Simulation summary

ReMoK3O8 (No. 160) by r²SCAN → net magnetic moment 0.00 μB/atom
LiRhS2 (P-3m1) by r²SCAN → net magnetic moment 0.00 μB/atom
KCa2In (Fm-3m) by r²SCAN → net magnetic moment 0.00 μB/atom
CdIr4CaB4 (No. 22) by r²SCAN → net magnetic moment 0.00 μB/atom
C6H3O2NCl2 (No. 11) by r2SCAN+D4 → net magnetic moment 0.00 μB/atom
CaMgTe2 (Pna21) by r²SCAN → net magnetic moment 0.00 μB/atom
Sr3Cr2O8 (R-3m) by GGA-PBE → net magnetic moment 0.15 μB/atom; vs experiment: Sr3Cr2O8 (monoclinic, orbitally ordered, C2/c): saturation moment per atom = 0.1515 μB (single crystal, in a saturating field, 1.5 K, pulsed high-field magnetisation)
Cd2CaSb2 (No. 164) by HSE → net magnetic moment 0.00 μB/atom